First-principles data

Formula & Space group & Case & Theory & Remark & Result & measured \\
\hline
YMg15 & P-6m2 & - & r2SCAN meta-GGA & - & formation enthalpy 0.00 eV/atom & - \\
TiPt2Zn2Ga & Pmc21 & - & r2SCAN meta-GGA & - & ε2 at 3 eV excluding the intraband (Drude) term 18; ε2 at 5 eV excluding the intraband (Drude) term 11 & - \\
LaInSn2Cl8 & P-1 & 119Sn Mössbauer parameters & r2SCAN+rVV10 & - & Sn isomer shift relative to CaSnO3 or SnO2 3.93 mm/s; electric quadrupole splitting at the tin nucleus 1.19 mm/s; zz component of the Sn electric-field-gradient tensor in its principal axis system -14.2 ×10²¹ V/m²; electric field gradient asymmetry η at the tin nucleus 0.16 & - \\
MnIn2Ti2S6 & C2/m & - & HSE06 hybrid DFT & - & computed smallest direct band-gap energy Eg,dir 0.61 eV & - \\
CsLiGa2H8 & R-3 & - & r2SCAN meta-GGA & - & hole effective mass mh* in the (001) plane 2.9 m0; hole effective mass along [001] 2.6 m0 & - \\
Cs3IrF6 & C2/m & - & r2SCAN shifted to the HSE06 gap & - & direct optical absorption onset E_onset at 1 μm⁻¹ 6.38 eV; computed blueshift of the absorption onset from the bandgap 1.70 eV; direct optical absorption onset E_onset at 10 μm⁻¹ 8.76 eV; α at 589 nm (direct transitions only) 0.00 per μm; photovoltaic efficiency limit of a 0.5 μm film from direct optical transitions 0.0 % & - \\
Rb2SrBe2H8 & R-3m & - & r2SCAN+rVV10 & - & effective mass of electrons 0.74 m0 & - \\
sinhalite (MgAlBO4) & - & - & r2SCAN meta-GGA & - & single-crystal elastic constant C44 137 GPa; single-crystal elastic constant C55 112 GPa; single-crystal elastic constant C66 101 GPa & - \\
CaScCr2O8 & I-4m2 & - & r2SCAN+U & - & bare intraband plasma frequency ħω_p 0.52 eV; position of the lowest plasmon resonance 9.04 eV; interband threshold energy Eib 0.52 eV; αs (opaque sample) 82 %; visible light transmittance of a 10 nm film 86 %; hyperbolic bandwidth 0.00 eV & - \\
Mg2TaAl5 & I4/mmm & - & r2SCAN meta-GGA & - & σ_abs/V for a small spherical nanoparticle in water at λ = 400–700 nm 8.9 μm²/μm³; σ_abs/V for a small spherical nanoparticle in water at λ = 700–1350 nm 3.4 μm²/μm³ & - \\
W2CoIr9 & P4/mmm & 193Ir Mössbauer parameters & r2SCAN meta-GGA & - & site-averaged isomer shift δIS (rel. to Ir metal) 0.41 mm/s & - \\
Ca2HfVO6 & P21/c & - & r2SCAN+U & - & size of the spin moment per vanadium atom with spin-orbit interaction included 0.80 Bohr magnetons; total ms (with SOC) 1.00 μB per formula unit & - \\
Ba3Zn2 & P4/mmm & - & r2SCAN meta-GGA & - & Ba 5p orbital occupancy per atom 6.0; band center ε_5p − EF of occupied Ba states -14.29 eV; Zn 3d orbital occupancy per atom 10; band center ε_3d − EF of occupied Zn states -7.19 eV & - \\
Th3P4-type La3S4 & - & - & r2SCAN meta-GGA & - & bulk modulus 79 GPa & bulk modulus = 71.3 GPa (experimental value quoted in Table 1) \\
Mg3Pd2PtZn3 & P-62m & - & r2SCAN meta-GGA & - & Bader partial charge averaged over Mg sites 1.57 e; Bader partial charge averaged over Pd sites -1.14 e; Bader partial charge averaged over Pt sites -2.11 e; Bader partial charge averaged over Zn sites -0.11 e & - \\
beta-CeZnPO & - & - & HSE06 hybrid DFT & - & computed bandgap 2.05 eV & - \\
Bi4Te2O9Br2 & P4mm & - & r2SCAN+rVV10 & - & atomic volume 16.6 Å³ per atom & - \\
Y2PdCuAl4 & Amm2 & - & r2SCAN meta-GGA & metallic, and in good metals electrons carry most of the heat & κe (Wiedemann–Franz, 300 K) 30 W m⁻¹ K⁻¹; B/G 1.61; compressional wave velocity 5.81 km/s; shear wave velocity 3.39 km/s; vm 3.76 km/s; TD 423 K; minimum lattice thermal conductivity 1.0 W m⁻¹ K⁻¹ & - \\
Ca3Al2O6 & I4/mmm & - & r2SCAN meta-GGA & - & effective mass of electrons 0.76 m0 & - \\
Pd7InS2 & I4/mmm & - & r2SCAN meta-GGA & - & avg. Bader vol. (Pd) 16.5 Å³; avg. Bader vol. (In) 14.8 Å³; avg. Bader vol. (S) 14.4 Å³ & - \\
ε-Cu3Sb & Pmmn & - & r2SCAN meta-GGA & - & ε2 at 3 eV excluding the intraband (Drude) term 15; ε2 at 5 eV excluding the intraband (Drude) term 7.2 & - \\
CoNiIr4 & Cmc21 & - & r2SCAN meta-GGA & - & worst-axis ρ0λ 15.5 ×10⁻¹⁶ Ω m² & - \\
Cs2Th(SH)2S2 & P-1 & - & r2SCAN+rVV10 & - & computed bandgap 3.01 eV & - \\
YMnFe4 & F-43m & - & r2SCAN meta-GGA & - & magnetic moment per atom 2.23 μB/atom & - \\